PbSnGe7Si (Cm, No. 8)
functional: SCAN
remark: doubtful: it includes the strain energy of another functional's geometry
formation energy: 0.1 eV atom⁻¹

W4ZrSc (F-43m, No. 216)
functional: GGA-PBEsol
average volume per atom: 18 Å³ per atom

CaAu2Si2 (Fmmm)
functional: r2SCAN+rVV10
N(E) within ~0.4 eV of E_F: 0.280 states/eV per atom

CaK2Cl4 (C2/m, No. 12)
functional: HSE
remark: without LO-TO splitting
top zone-centre optical mode: 247 1/cm

Mo2O3 (R-3c, No. 167), +1.5% [11-20] uniaxial strain
functional: r²SCAN
average volume per atom: 11 Å³ per atom

rhombohedral Sb2Te3
functional: HSE06+D3(BJ)
average volume per atom: 30 Å³ per atom
experiment: volume 31.24 Å³/atom (diffraction)

InSiTe3 (P-31m, No. 162), under biaxial strain of +2.4% in the (0001) plane
functional: HSE06+D3
remark: without LO-TO splitting
top zone-centre optical mode: 499 1/cm

MgMnO3 (R-3)
functional: r²SCAN
remark: not the ground state
net magnetic moment μ: 0.6 μ_B/atom